Simulation summary

Mg₂Na₄Se₃S (Fmm2) by DFT (PBEsol) => mean atomic volume 26.9 A^3/atom
Ga₃InCu₄O₈ (P2/m) by DFT (PBEsol) => compression modulus 157 GPa
rutile vanadium dioxide, (100) surface, 4.6 Å film by DFT (PBE) => surface energy σ 0.58 J m-2
face-centered cubic palladium, (111) surface, 20.1 Å film by RPBE (remark: doubtful: it includes the strain energy of another functional's geometry) => surface energy σ 1.08 J m-2; vs experiment: Pd (fcc, Fm-3m): mean surface energy 2.1 J/m²
PbSnSi₃Ge₅ (P1) by PET-OMat-S (machine-learned potential) => mean atomic volume 25.2 A^3/atom
HfPtBi (I4mm), (110) surface, 4.8 Å film by r2SCAN meta-GGA (remark: doubtful) => density of states N(E) averaged over approximately EF ± 0.2 eV 0.567 states/eV per atom
Cu₂CeGe₂ (I4/mmm) by DFT (PBEsol) => cell parameter a 4.104 Å, c-axis lattice parameter 10.00 Å; vs experiment: a = 4.17, c = 10.2 Å (X-ray powder diffraction)
Ti₄CaSrBa₂O₁₂ (I4/mmm) by LDA+U (remark: doubtful) => harmonic average of the effective mass of holes over crystal directions 1.108 m_e
vanadium disulfide (R3̄m), sheet, 1 layer by PBE+D3(BJ) => cleaving energy 0.58 J m-2
wurtzite zinc sulfide by r²SCAN+rVV10 => formation energy per atom -1.03 eV per atom; vs experiment: ZnS (sphalerite, F-43m): formation enthalpy -205.98 kJ/mol (298.15 K)
AuW (Pm3̄m) by EAM (force field) => mean atomic volume 17.0 A^3/atom
MoBiN₃ (P4mm) by DFT-LDA => mean atomic volume 13.7 A^3/atom